Calculated properties

ordered Hf0.25Zr0.75Si [Pm], +1.2% [100]/[010] shear strain | PBEsol | mean distance to the nearest neighbour 2.573 Å | shortest distance from Zr to its first shell of neighbours 2.703 Å | longest distance from Zr to its first shell of neighbours 2.900 Å
FeZn13 [C2/m] | PBE | lattice constant a 10.73 Å | lattice constant b 7.617 Å | lattice constant c 5.108 Å | density 7.345 g/cm³ | mean distance to the nearest neighbour 2.577 Å | β of the conventional cell 101.1 °; vs experiment: a = 13.424, b = 7.608, c = 5.061 Å (on the paper's own axes), density 7.18 g/cm³ (monoclinic)